Simulation summary

At the DFT-PBE level, monoclinic Al2CuCoRu2 (P2/m) shows a volume of 12.9 Å³/atom.
At the DFT-r2SCAN level, TaW (Cmmm) shows a volume of 16.8 Å³/atom.
According to PBE+D3(BJ), monoclinic BiSb3SeTe5 (Cm) has a volume of 31.1 Å³/atom.
At the PET-OMat-S (machine-learned potential) level, trigonal CrTiS2 (P-3m1) shows a volume of 15.2 Å³/atom.
At the PBEsol+D3 level, orthorhombic CdCaF4 (Pmmn) shows a volume of 13.2 Å³/atom.
According to PBE+D3(BJ), tetragonal Cd2TeS (P-4m2) has a volume of 29.3 Å³/atom.
According to MACE-MPA-0+D3(BJ) (machine-learned potential), rock-salt MgSe (Fm-3m) has a volume of 19.9 Å³/atom.
At the DFT-PBEsol level, tetragonal Ca6As2I3Br3 (P-4m2) shows a volume of 30.9 Å³/atom.
According to MACE-MPA-0 (machine-learned potential), AgInGe2O6 (R-3) has a volume of 14.2 Å³/atom.
According to DFT-PBEsol, tetragonal Bi2O2Se (I4/mmm) has a volume of 18.2 Å³/atom. Experiment gives it a volume of 18.49 Å³/atom (diffraction).
At the PET-OMAD-S (machine-learned potential) level, cubic InP (F-43m) shows a volume of 25.4 Å³/atom. Experiment gives InP (F-43m) a volume of 25.27 Å³/atom (diffraction).
At the DFT-PBEsol level, tetragonal Ta2B (I4/mcm) shows a volume of 13.4 Å³/atom. When it is measured, the volume is 13.56 Å³/atom (diffraction).
According to SevenNet-l3i5 (machine-learned potential), tetragonal BiNaSeS (I41md) has a volume of 25.6 Å³/atom.
According to DFT-PBE, c-BP has a volume of 11.7 Å³/atom. Measurements on BP (F-43m) find a volume of 11.68 Å³/atom (diffraction).
At the DFT (LDA) level, chalcopyrite CdGeAs2 (I-42d) shows a volume of 24.3 Å³/atom.
According to rev-vdW-DF2, rhombohedral BN has a volume of 8.9 Å³/atom. Experiment gives BN (F-43m) a volume of 5.91 Å³/atom (diffraction).
According to TPSS, beta-GaInO3 has a volume of 11.8 Å³/atom. Experiment gives GaInO3 (P63/mmc) a volume of 11.42 Å³/atom (diffraction).
At the SevenNet-l3i5 (machine-learned potential) level, rhombohedral In3ScO6 (R3) shows a volume of 12.9 Å³/atom.
At the SevenNet-0 (machine-learned potential) level, orthorhombic NiCoSrBaO5 (Pmmm) shows a volume of 13.5 Å³/atom.
According to optB88-vdW, wolframite-type WZnO4 has a volume of 11.2 Å³/atom. As measured, it has a volume of 11.07 Å³/atom (293 K, diffraction).
At the DFT-r2SCAN level, monoclinic NbO2 (C2/m) shows a volume of 13.5 Å³/atom. In experiments on NbO2 (I41/a), the volume is 11.72 Å³/atom (diffraction).
At the DFT-PBEsol level, α-PbF2 shows a volume of 15.7 Å³/atom. Experimentally, it has a volume of 15.91 Å³/atom (diffraction).
At the PET-OMAD-S (machine-learned potential) level, WTiC2 (R-3m) shows a volume of 10.0 Å³/atom.
According to PET-OMat-S (machine-learned potential), Tl2SnCl6 (I4/mmm) has a volume of 30.0 Å³/atom. Experiment gives Tl2SnCl6 (Fm-3m) a volume of 27.53 Å³/atom (diffraction).